Simulation summary

At the LDA level, MoOs2Al in Fm-3m, no. 225 (at the lattice parameters of MoFe2Al) shows a min. optical phonon freq. at Γ (imag. as negative) of 252.9 1/cm.
According to r2SCAN, nickel monosilicide in Pmmn, no. 59 (uniaxial strain ε = -0.75% along [100]) has a min. optical phonon freq. at Γ (imag. as negative) of 180.1 1/cm.
At the PBE level, Y2RhZn in P4/mmm, no. 123 (under biaxial strain of +3% in the (001) plane) shows a min. optical phonon freq. at Γ (imag. as negative) of 79.27 1/cm.
At the rev-vdW-DF2 level, HfTiS4 in P3m1 shows a min. optical phonon freq. at Γ (imag. as negative) of -95.51 1/cm.
According to PBEsol, fluorite calcium fluoride has a min. optical phonon freq. at Γ (imag. as negative) of 253.9 1/cm and a relative permittivity εr (electronic contribution, averaged over directions) of 2.313. In experiments on it, the electronic permittivity is 2.06 (fluorite, at optical frequencies).
According to CHGNet 0.3.0 (machine-learned potential), an ultrathin sheet of Hf2ZrS2Se4 (uniaxial ΔL/L0 = +2.25% along the in-plane direction orthogonal to a shortest lattice vector) has a min. optical phonon freq. at Γ (imag. as negative) of 49.04 1/cm.
At the PBEsol level, Al3As2Sb in Imm2 (-1% uniaxial strain along [010]) shows a min. optical phonon freq. at Γ (imag. as negative) of 70.02 1/cm.
According to revPBE, cubic hafnia has a min. optical phonon freq. at Γ (imag. as negative) of 205.8 1/cm, a relative permittivity εr (electronic contribution, averaged over directions) of 5.280, a directionally averaged long-wavelength refractive index of 2.298 and a birefringence (ne − no) of 0.000. Experimentally, HfO2 (phase not stated) has an electronic permittivity of 4 (from refractive index squared) and a refractive index of 1.95 (infrared).
According to PET-OMAD-S (machine-learned potential), In5Ga3Te8 in C2 has a min. optical phonon freq. at Γ (imag. as negative) of 25.08 1/cm.
According to PET-OMat-S (machine-learned potential), Sn4SeTe3 in P4/mmm, no. 123 (under biaxial strain of -1.5% in the (001) plane) has a min. optical phonon freq. at Γ (imag. as negative) of -53.59 1/cm.
At the GFN1-xTB (tight binding) level, Mo3ReS5Se3 in Pm, no. 6 (remark: doubtful: it relaxed to a cell whose proportions differ from the given one's by over 8%) shows a min. optical phonon freq. at Γ (imag. as negative) of 15.92 1/cm.
According to PET-OMat-S (machine-learned potential), Pd3Ag3Sn2 in Pmm2, no. 25 has a min. optical phonon freq. at Γ (imag. as negative) of 51.57 1/cm.
According to MACE-MPA-0 (machine-learned potential), Sn3GeSi2N8 in Pm, no. 6 has a min. optical phonon freq. at Γ (imag. as negative) of 76.19 1/cm.
According to PET-OMat-S (machine-learned potential), Ge3Si5 in Pmm2, no. 25 has a min. optical phonon freq. at Γ (imag. as negative) of 83.10 1/cm.
According to PBEsol, LiInAuSn in F-43m has a min. optical phonon freq. at Γ (imag. as negative) of 65.54 1/cm.
At the SevenNet-l3i5 (machine-learned potential) level, InGaO3 in R32, no. 155 shows a min. optical phonon freq. at Γ (imag. as negative) of 124.3 1/cm.
At the PET-OMat-S (machine-learned potential) level, TiMoRu2 in P4/mmm shows a min. optical phonon freq. at Γ (imag. as negative) of 133.1 1/cm.
According to PBE, cadmium telluride (under biaxial strain of +1% in the (110) plane) has a min. optical phonon freq. at Γ (imag. as negative) of 130.0 1/cm.
At the PBE level, antifluorite Rb2S in Fm-3m shows a min. optical phonon freq. at Γ (imag. as negative) of 79.12 1/cm and a relative permittivity εr (electronic contribution, averaged over directions) of 3.183.
According to PBEsol, 4H-ZnS in P63mc (-0.8% biaxial strain in the (0001) plane) has a min. optical phonon freq. at Γ (imag. as negative) of 47.26 1/cm, a relative permittivity εr (electronic contribution, averaged over directions) of 6.032, a directionally averaged long-wavelength refractive index of 2.456 and a birefringence (ne − no) of 0.027. Experiment gives unstrained ZnS (F-43m) an electronic permittivity of 5.13. Experiment gives unstrained ZnS (phase not stated) a refractive index of 2.36 (optical region). Experiment gives unstrained ZnS (wurtzite, P63mc) a size of the birefringence of 0.02.
According to MACE-MPA-0 (machine-learned potential), In2Ga3P2As3 in Cm, no. 8 has a min. optical phonon freq. at Γ (imag. as negative) of 55.60 1/cm.
According to PBE, a sheet of VS2 (+3% biaxial strain in its plane) has a min. optical phonon freq. at Γ (imag. as negative) of 182.0 1/cm.
At the MACE-MPA-0 (machine-learned potential) level, Pb2GeSiO8 in Cmm2, no. 35 shows a min. optical phonon freq. at Γ (imag. as negative) of 78.25 1/cm.
According to MACE-MPA-0 (machine-learned potential), TaAlB4 in Pmmm, no. 47 has a min. optical phonon freq. at Γ (imag. as negative) of 161.1 1/cm.
At the MACE-MPA-0 (machine-learned potential) level, In2AsSb in P3m1 shows a min. optical phonon freq. at Γ (imag. as negative) of 41.01 1/cm.
According to MACE-MPA-0 (machine-learned potential), AgAlSSe in R3m has a min. optical phonon freq. at Γ (imag. as negative) of 40.88 1/cm.
At the Stillinger-Weber (force field) level, CdHgSeTe in P3m1, no. 156 (uniaxial strain ε = -1.5% along [0001]) shows a min. optical phonon freq. at Γ (imag. as negative) of 52.17 1/cm.
According to PET-MAD-S 1.6 (machine-learned potential), Ti3MoSi3Ge in Pmm2, no. 25 has a min. optical phonon freq. at Γ (imag. as negative) of -110.5 1/cm.
According to GFN1-xTB (tight binding), In2PAs in P3m1, no. 156 has a min. optical phonon freq. at Γ (imag. as negative) of 21.23 1/cm.
According to PBE+D3, Ga3AsSb2 in Imm2, no. 44 (remark: doubtful: the pseudopotential, basis or grid may have caused an error) has a min. optical phonon freq. at Γ (imag. as negative) of -58.36 1/cm.
According to PBE, a sheet of InS has a min. optical phonon freq. at Γ (imag. as negative) of 42.58 1/cm.
At the PBEsol level, Hg2SSe in P3m1, no. 156 (under biaxial strain of -1.2% in the (0001) plane) shows a min. optical phonon freq. at Γ (imag. as negative) of 20.84 1/cm.